| compound | symmetry | case | method | calculated smallest valence-to-conduction band gap at the same k-point [eV] | experiment |
|---|---|---|---|---|---|
| AlGaInP<sub>3</sub> | P3m1, #156 | uniaxially strained by +1.6% along [0001] | GW (G₀W₀@PBE) | 1.800 | - |
| ZnMgO<sub>2</sub> | P-6m2, #187 | -1% (0001) biaxial strain | PBEsol+D3(BJ) | 1.775 | ZnMgO2 (alloy, P63mc): band gap 4.5 eV (film) |
| cubic perovskite cesium cadmium bromide | Pm-3m, #221 | - | GW (G₀W₀@PBE) | 2.548 | CsCdBr3 (P63/mmc): optical gap 4.1 eV (experimental value quoted from earlier work) |
| Zn<sub>2</sub>SSe | P-4m2, #115 | -3% (001) biaxial strain | r²SCAN+rVV10 | 2.158 | - |
| InGaN<sub>2</sub> | R3m, #160 | - | HSE06@PBE | 1.174 | In0.5Ga0.5N (alloy, wurtzite, P63mc): band gap 1.75 eV (film, 295 K, optical absorption) |
| YTlTe<sub>2</sub> | R-3m, #166 | - | PBE0 | 2.421 | - |
| BeLiSb | P4/nmm, #129 | - | PBE0@PBE | 1.978 | - |
| sodium telluride | Fm-3m, #225 | uniaxially strained by +1.6% along [110] | HSE06@PBE | 2.793 | - |
| ZrSiC<sub>2</sub> | P6<sub>3</sub>mc, #186 | - | DFT-LDA | 0.828 | - |
| Al<sub>2</sub>BP<sub>3</sub> | P3m1, #156 | - | GW (G₀W₀@PBE) | 2.098 | - |
| lead bromide | Fm-3m, #225 | - | PBE+SOC | 2.797 | PbBr2 (Pnma): band gap 4.23 eV (from exciton spectrum) |
| wurtzite ZnO | P63mc | +2% biaxial strain in the (0001) plane, other dimensions held | GW (G₀W₀@PBE) | 1.760 | unstrained ZnO (P63mc): band gap 3.2 eV (bulk) |
| GeSiC2 | P-4m2 | -0.5% uniaxial strain along [001] | HSE06@PBE | 2.635 | - |
| beta-cristobalite silica | I-42d, #122 | - | HSE03 | 7.360 | SiO2 (P42/mnm): optical gap 8.75 eV (single crystal, 290 K, optical absorption threshold) |
| beta-Cu<sub>2</sub>BaS<sub>2</sub> | - | +3% (001) biaxial strain | HSEsol | 0.963 | unstrained Cu2BaS2 (α, Pnma): band gap 2.3 eV |
| tetragonal lead titanate | P4mm, #99 | P = 20 GPa | HSE06 hybrid DFT | 2.610 | - |